Calculated properties

Task: estimate the MACE-MPA-0 (machine-learned potential) result for a (11-20)-oriented O3-CoNaO2 surface (5.8 Å slab).
Answer: specific surface energy 0.92 J/m²

Q: What does MACE-MPA-0 (machine-learned potential) give for monoclinic NbOI2 (space group C2, monoclinic) (remark: doubtful: it includes the strain energy of another functional's geometry)?
A: The E_form is -1.44 eV atom⁻¹.

Q: What does PBEsol+D3(BJ) give for a two-dimensional crystal of 4H-PbI2 (space group P6_3mc, hexagonal) (2 ML)?
A: The hole eff. mass (directional harmonic avg.) is 2.147 m_0.

Task: estimate the PBE+D2 result for a two-dimensional crystal of orthorhombic MoNbS4 (space group Pmma, orthorhombic) (2 ML).
Answer: electronic density of states near the Fermi level (within about 0.2 eV) 0.502 states/eV per atom

Q: What does LDA give for a (11-20)-oriented CuPt-ordered AlInP2 surface (8.0 Å slab) (remark: doubtful: it includes the strain energy of another functional's geometry)?
A: The specific surface energy is 0.91 J/m².

Q: What does RPBE give for the (101) surface of SrCu2As2 (space group I4/mmm) (7.7 Å film)?
A: The electronic density of states near the Fermi level (within about 0.2 eV) is 0.372 states/eV per atom.

Task: estimate the PBEsol result for the neutral boron interstitial in tetragonal NbHfC2 (space group P4/mmm, tetragonal) (relative to the pure elements, supercell of 32 atoms) (remark: doubtful).
Answer: defect formation enthalpy ΔH_f 2.46 eV

In the lab, Pd (fcc, Fm-3m) shows a mean surface energy of 2.1 J/m².
Q: What does PBEsol give for a (111)-oriented cubic Pd surface (space group Fm-3m, cubic) (4.5 Å slab) (remark: doubtful: it includes the strain energy of another functional's geometry)?
A: The specific surface energy is 1.74 J/m².

Q: What does PET-OMAD-S (machine-learned potential) give for TiMo3CN (space group Imm2)?
A: The E_form is -0.52 eV atom⁻¹.

Q: What does RPBE give for arsenic substituting for silicon in orthorhombic SiGe (space group Iba2, orthorhombic) (doped with 25% arsenic)?
A: The electronic density of states near the Fermi level (within about 0.4 eV) is 0.289 states/eV per atom.

Task: estimate the LDA result for a two-dimensional crystal of monoclinic ZnSn5O6 (space group Pm, monoclinic) (2 ML).
Answer: electron effective mass m* 0.69 m_0

Task: estimate the TPSS result for InAlSb2 (space group P-4m2).
Answer: theoretical E_g 0.56 eV

Experimentally, ZnTe (F-43m) has an electron affinity of 3.53 eV.
Task: estimate the PBEsol result for a (110)-oriented zincblende ZnTe surface (17.5 Å slab).
Answer: electron affinity 3.85 eV

Task: estimate the optB86b-vdW result for a neutral selenium vacancy in rhombohedral Pb2SSe (space group R-3m, rhombohedral) (relative to the pure elements, supercell of 28 atoms) (remark: doubtful: it includes the strain energy of another functional's geometry).
Answer: defect formation enthalpy ΔH_f 2.19 eV

Task: estimate the PBEsol result for a neutral arsenic vacancy (site 2 of 2) in orthorhombic Al4PAs3 (space group Amm2, orthorhombic) (32-atom supercell).
Answer: mean outward relaxation of the nearest neighbours around the defect -0.294 Å and largest displacement magnitude among host-lattice atoms 0.332 Å

Task: estimate the PBEsol result for CuBi2 (space group I4/mcm).
Answer: lattice parameter a 7.029 Å, cell length c 5.664 Å, ρ 11.43 g/cm³, mean nearest-neighbour (NN) spacing 2.933 Å and shortest interatomic contact 2.832 Å

Task: estimate the PBEsol result for P substituting for Si in Ge5Si (space group Cm) (under +1.5% of biaxial strain in the (11-20) plane ({110} on the underlying cubic axes), 1 in 4) (remark: doubtful: it includes the strain energy of another functional's geometry).
Answer: energy of substitution 0.23 eV

Q: What does LDA give for a (100)-oriented tetragonal Bi2O2Te surface (space group I4/mmm, tetragonal) (7.9 Å slab)?
A: The E_vac − E_VBM is 4.45 eV.

Task: estimate the PBE result for orthorhombic Co2ReWP2 (space group Pmn2_1, orthorhombic).
Answer: average volume per atom 12.1 Å^3/atom

Task: estimate the PBE result for tetragonal RhBaSrO4 (space group I4mm, tetragonal).
Answer: theoretical E_g 0.00 eV

Q: What does PBE give for body-centered cubic Ta?
A: The electronic density of states near the Fermi level (within about 0.4 eV) is 1.318 states/eV per atom.

Q: What does PBE give for a neutral iridium vacancy in orthorhombic Ir2TiWO8 (space group Immm, orthorhombic) (relative to the pure elements, supercell of 24 atoms) (remark: doubtful: it includes the strain energy of another functional's geometry)?
A: The defect formation enthalpy ΔH_f is 0.32 eV.

Task: estimate the LDA result for W3MoS7Te (space group Cm).
Answer: electron effective mass m* 0.58 m_0

Q: What does r2SCAN give for a thin (001)-oriented layer of Bi2GaIn (~15 Å thick, outermost Bi replaced by Sb)?
A: The theoretical E_g is 0.00 eV.

Task: estimate the r2SCAN+D3(BJ) result for a two-dimensional crystal of tetragonal CdCl2 (space group P-4m2, tetragonal) (layer count 1).
Answer: electron affinity 4.01 eV

Q: What does r2SCAN give for a neutral tin vacancy in rhombohedral SnGeSSe (space group R3m, rhombohedral) (relative to the pure elements, supercell of 28 atoms)?
A: The defect formation enthalpy ΔH_f is 0.64 eV.

Task: estimate the PBEsol result for arsenic substituting for germanium in tetragonal SnGeSi6 (space group P-42m, tetragonal) (on 1 of 4 sublattice sites).
Answer: theoretical electronic gap between occupied and empty levels 0.000 eV

Experimentally, bulk AlAs (cubic, F-43m) has a band gap of 2.16 eV (indirect).
Task: estimate the r2SCAN result for a (110)-oriented zincblende AlAs surface (4.1 Å slab).
Answer: theoretical E_g 2.28 eV

Q: What does PBE give for hexagonal Zn3Li (space group P6_3/mmc, hexagonal)?
A: The electronic density of states near the Fermi level (within about 0.2 eV) is 0.262 states/eV per atom.

Q: What does r2SCAN give for a neutral tantalum vacancy (site 2 of 3) in trigonal Ta5ZrC6 (space group P-3m1, trigonal) (36-atom supercell)?
A: The mean outward relaxation of the nearest neighbours around the defect is 0.048 Å and the largest displacement magnitude among host-lattice atoms is 0.101 Å.

Task: estimate the PET-OMat-S (machine-learned potential) result for a neutral aluminum vacancy (next to 1 As and 3 Bi) in rhombohedral GaAl3As3Bi (space group R3m, rhombohedral) (relative to the pure elements, supercell of 32 atoms).
Answer: defect formation enthalpy ΔH_f 0.64 eV

Task: estimate the bond-order (force field) result for CdZnTe2 (space group P3m1).
Answer: average volume per atom 30.7 Å^3/atom